Simulation summary

Ba3InS4Cl (I4/mcm) by RPBE -> formation energy per atom -1.7 eV atom⁻¹
AlO8Te2V (P21/c) by revPBE (remark: it relaxed far from the starting structure) -> formation energy per atom -1.7 eV atom⁻¹
C14 Fe2Ta, on the r2SCAN structure by RPA -> formation energy per atom -0.1 eV atom⁻¹ [measured: formation enthalpy = -57.8 kJ/mol]
CsLu7Se11 (cesium lutetium selenide) (Cmce) by r2SCANh -> formation energy per atom -2.1 eV atom⁻¹
MnPd intermetallic (Pm-3m) by BLYP -> formation energy per atom -0.3 eV atom⁻¹
PbTaSe2 (lead tantalum selenide) (P-6m2) by r2SCAN+D3 -> formation energy per atom -0.8 eV atom⁻¹
farringtonite Mg3(PO4)2 (P21/c) by rVV10 -> formation energy per atom -2.7 eV atom⁻¹ [measured: formation enthalpy = -3780 kJ/mol (powder, 298 K, tabulated thermochemical value)]
aluminum arsenide by DFT (LDA) -> formation energy per atom -0.5 eV atom⁻¹ [measured: formation enthalpy = -27.8 kcal/mol (298 K)]
Cs2Ge3Se8Zn (P212121) by r2SCANh -> formation energy per atom -0.8 eV atom⁻¹
lead tetraborate (Pmn21) by rVV10 -> formation energy per atom -2.4 eV atom⁻¹ [measured: formation enthalpy = -2858 kJ/mol (298 K)]
manganese(II) bromide (P-3m1) by MS2 -> formation energy per atom -1.0 eV atom⁻¹ [measured: formation enthalpy = -91 kcal/mol (298 K)]
LiN3 (C2/m) by B3LYP -> formation energy per atom 0.0 eV atom⁻¹ [measured: formation enthalpy = 10.8 kJ/mol (298 K)]
C15 Ir2Lu by HSEsol -> formation energy per atom -0.9 eV atom⁻¹
alpha-lithium iridate (C2/m) by MS2 -> formation energy per atom -1.4 eV atom⁻¹
MnP-type IrSi (Pnma) by DFT-r2SCAN -> formation energy per atom -0.7 eV atom⁻¹ [measured: formation enthalpy = -134 kJ/mol (298 K)]
orthorhombic perovskite strontium hafnate (Pnma) by revPBE -> formation energy per atom -3.2 eV atom⁻¹ [measured: formation enthalpy = -1784 kJ/mol (298 K, Kubaschewski's thermochemical tables)]
Rh2S3 (Pbcn) by DFT-PBEsol -> formation energy per atom -0.6 eV atom⁻¹ [measured: formation enthalpy = -262.8 kJ/mol (298 K)]
1T-titanium disulfide by vdW-DF-cx -> formation energy per atom -1.4 eV atom⁻¹ [measured: formation enthalpy = -407 kJ/mol, or -1.406 eV/atom (powder, thermochemical tables of Kubaschewski et al.)]
yellow indium(I) chloride by BEEF-vdW, with its ensemble's spread -> formation energy per atom -1.0 eV atom⁻¹ [measured: formation enthalpy = -186.2 kJ/mol, or -0.9649 eV/atom (298.15 K)]
cerium tritelluride (Cmcm) by BEEF-vdW -> formation energy per atom -1.0 eV atom⁻¹
cadmium telluromolybdate (P-421m) by vdW-DF2 -> formation energy per atom -1.7 eV atom⁻¹
HfRh intermetallic (Pm-3m) by PET-OMATPES (a learned potential that was trained on r2SCAN), at its own relaxed structure and not DFT's -> formation energy per atom -0.9 eV atom⁻¹ [measured: formation enthalpy = -192 kJ/mol (give or take 0.023)]
tungsten tetrachloride (C2/m) by PBE+D3 -> formation energy per atom -1.0 eV atom⁻¹ [measured: formation enthalpy = -443 kJ/mol (298 K)]
blythite (Mn5O12Si3) by r2SCAN0 -> formation energy per atom -2.6 eV atom⁻¹